- Li3PdGa (R3m): PBEsol formation energy per atom -0.4 eV/atom
- MgRh6Ir (Fm-3m): r2SCAN formation energy per atom -0.2 eV/atom
- CsSrBi (P4/nmm): r2SCAN+rVV10 formation energy per atom -0.9 eV/atom
- LiCoO2 (P-3m1): r2SCAN+U formation energy per atom -1.7 eV/atom; vs observed: LiCoO2 (R-3m): formation enthalpy -679.6 kJ/mol (powder, 300 K)
- NiGaSi2 (P3m1): r2SCAN+rVV10 formation energy per atom -0.2 eV/atom
- AuI (Cmme): r2SCAN formation energy per atom -0.1 eV/atom; vs observed: AuI (P42/ncm): formation enthalpy 0.0043 eV/atom (298 K)
- Mg2Ir3Al (P63/mmc): r2SCAN formation energy per atom -0.5 eV/atom
- CsZnF3 (P63/mmc): r2SCAN formation energy per atom -2.8 eV/atom
- K3Na3As2 (P21/m): r2SCAN+rVV10 formation energy per atom -0.5 eV/atom
- alpha-NaOH: r2SCAN+rVV10 formation energy per atom -1.5 eV/atom; vs observed: formation enthalpy -425.8 kJ/mol, or -1.471 eV/atom (powder, 298.15 K, solution calorimetry in water)
- LuZrIr2 (Fm-3m): r2SCAN formation energy per atom -0.9 eV/atom
- Sr5Ag6Te2 (P-3m1): r2SCAN+rVV10 formation energy per atom -0.7 eV/atom
- NaI (P63/mmc): r2SCAN+rVV10 formation energy per atom -1.5 eV/atom; vs observed: NaI (Fm-3m): formation enthalpy -287.9 kJ/mol (298 K, thermochemical table)
- SrMgGe2O6 (C2/m): HSE06 formation energy per atom -2.2 eV/atom
- La3Pt8 (P-4m2): r2SCAN formation energy per atom -1.1 eV/atom
- SrIn4 (I4/mmm): PBEsol formation energy per atom -0.3 eV/atom
- PtTe (R-3m): optB86b-vdW formation energy per atom -0.3 eV/atom
- Ti2O3F (Pnnm): r2SCAN+rVV10 formation energy per atom -3.4 eV/atom
- Y2Pd2Pb (P4/mbm): PBE formation energy per atom -0.8 eV/atom
- Rb4(N3)3I (P4/mbm): r2SCAN+rVV10 formation energy per atom -0.5 eV/atom
- Pt4ZnAlSi (P4/mmm): r2SCAN formation energy per atom -0.8 eV/atom
- SrPt2Si2 (P4/nmm): r2SCAN formation energy per atom -1.0 eV/atom
- TmAg2AsS4 (P2): r2SCAN formation energy per atom -0.8 eV/atom
- TlHf2N3 (R-3m): r2SCAN+rVV10 formation energy per atom -1.4 eV/atom
- aluminogermanate sodalite Li4Al3Ge3O12Cl: r2SCAN formation energy per atom -2.5 eV/atom
- Li6BaZn2 (P-3m1): r2SCAN formation energy per atom 0.0 eV/atom
- spinel MgSc2Te4: r2SCAN formation energy per atom -1.3 eV/atom
- Y4IrI5 (C2/m): PBEsol formation energy per atom -1.2 eV/atom
- normal spinel Mg2TiO4: r2SCAN formation energy per atom -3.2 eV/atom; vs observed: formation enthalpy -2164 kJ/mol, or -3.2041 eV/atom (298 K)
- HI3O8 (P21/c): r2SCAN+D4 formation energy per atom -0.4 eV/atom; vs observed: formation enthalpy -92.2 kcal/mol (298 K)
- LaNiRh2B2 (Cmmm): r2SCAN formation energy per atom -0.6 eV/atom
- ordered In0.5Al0.5Cl3 (C2): r2SCAN+rVV10 formation energy per atom -1.6 eV/atom